Calculated properties

| formula | space group | case | method | remark | result | measured |
|---|---|---|---|---|---|---|
| Re1 S3 Te1 W1 | P21/m, monoclinic | atomically thin sheet, 2 ML | r2SCAN+rVV10 | - | energy of cleavage 0.4 J m⁻² | - |
| Pb1 Sn1 Te4 Tl2(100) slab | C2/m, monoclinic | t_film = 14.8 Å | PET-OMAD-S (machine-learned potential) | - | specific surface energy 0.3 J m⁻² | - |
| AgAlTe2 (silver aluminium telluride) | I-42d, tetragonal | (110) surface plane, t_film = 8.8 Å | PBEsol+D3(BJ) | doubtful: it includes the strain energy of another functional's geometry | specific surface energy 0.6 J m⁻² | - |
| Hf3 S1 Se5 | - | atomically thin sheet | DFT-HSE06 | - | ionization potential (IP) 6.2 eV | - |
| rock-salt TaC | Fm-3m | - | PET-OMat-S (machine-learned potential) | - | cell volume per atom 11 Å3/atom | volume 11.04 Å³/atom (diffraction) |
| SiC (carborundum) | P63/mmc, hexagonal | neutral missing C atom (v_C), Si-rich limit, 48-atom supercell | SevenNet-0 (machine-learned potential) | - | E_f 0.2 eV | - |
| Al3 As1 P1 Sb1 | Cm, monoclinic | - | DFT-PBE | - | hole effective mass m_h* harmonically averaged over directions 0.245 m_e; enthalpy of mixing ΔH_mix from the Cm end members Al3PAs2 and Al3PSb2 21.78 meV per atom | - |
| cristobalite-type boron orthophosphate | I-4, tetragonal | neutral missing B atom (v_B), 30-atom supercell, elemental reference states | SevenNet-l3i5 (machine-learned potential) | - | E_f 11.1 eV | - |
| MoPt2-type VPt2 | Immm | (010) surface, 5.7 Å film | DFT-PBEsol | - | workfunction 4.8 eV | - |
| Al1 As1 Ga1 P1 | R3m, rhombohedral | neutral P interstitial (P_i), 28-atom supercell | optB86b-vdW | - | total spin magnetic moment of the cell 0.901 μ_B; highest spin moment of any atom 0.162 μ_B | - |
| Ga1 N2 Sc1 | R-3m, rhombohedral | - | DFT-PBE | - | cell volume per atom 11 Å3/atom | - |
| 3R-zirconium(II) chloride | - | atomically thin sheet, number of layers: 1 | DFT (LDA) | - | ionization potential (IP) 4.2 eV | - |
| FeS | P4/nmm | Sb substituting for S, 25% Sb | rev-vdW-DF2 | - | unit-cell parameter a 3.580 Å; unit cell dimension c 5.489 Å; doped-site bond distance d_avg, averaged over the 4 nearest neighbours 2.524 Å; ΔV/V (per-atom volumes) 10.94 % | - |
| Cs1 Na5 O12 Rb6 | Pmm2, orthorhombic | - | DFT-PBEsol | - | electron effective mass m* 1.99 m_e | - |
| R-niobia | - | Ru atom occupying a Nb lattice site (Ru_Nb), x_Ru = 12.5% | DFT-PBEsol | - | total spin magnetic moment of the cell 3 μ_B; highest spin moment of any atom 1.187 μ_B | - |
| alpha-gallia | - | - | DFT (LDA) | - | calculated band gap 2.7 eV | band gap 5.1 eV (α, corundum) |
| TiTaSi4 | F222 | (110) surface, 6.2 Å film | DFT-PBE | doubtful: it includes the strain energy of another functional's geometry | specific surface energy 2.6 J m⁻² | - |
| Ge3 Si1 | R-3m, rhombohedral | neutral missing Ge atom (v_Ge) (site 2 of 3), biaxial ε_∥ = +1% in (0001) ({111} in cubic indices), 32 atoms/cell, Ge-rich chemical potentials | WC | doubtful: it includes the strain energy of another functional's geometry | E_f 2.3 eV | - |
| C1 K2 Sn2 Te1(11-20) slab | P3m1, trigonal | t_film = 5.7 Å | DFT (LDA) | - | workfunction 1.9 eV | - |
| Mo2 N6 W1 Zr3 | P1, triclinic | neutral Mo-on-Zr antisite (Mo_Zr) (site 2 of 3), 36-atom supercell | DFT-PBEsol | - | N(E) within ~0.4 eV of E_F 0.307 states/eV per atom | - |
| In6 Sn1(100) slab | C2/m, monoclinic | t_film = 11.2 Å | DFT-PBE | - | N(E) within ~0.2 eV of E_F 0.579 states/eV per atom | - |
| P2 Pb2 S7(001) slab | C2, monoclinic | t_film = 21.8 Å | DFT-PBEsol | - | EA 3.8 eV | - |
| Ge2 Si2 Ti1 V1(100) slab | C2, monoclinic | t_film = 6.2 Å | DFT-PBEsol | - | workfunction 4.3 eV | - |
| B1 La1 N1 Ni1 | P4/nmm, tetragonal | - | DFT-PBEsol | - | unit-cell parameter a 3.705 Å; unit cell dimension c 7.369 Å | a = 3.73, c = 7.64 Å (diffraction) |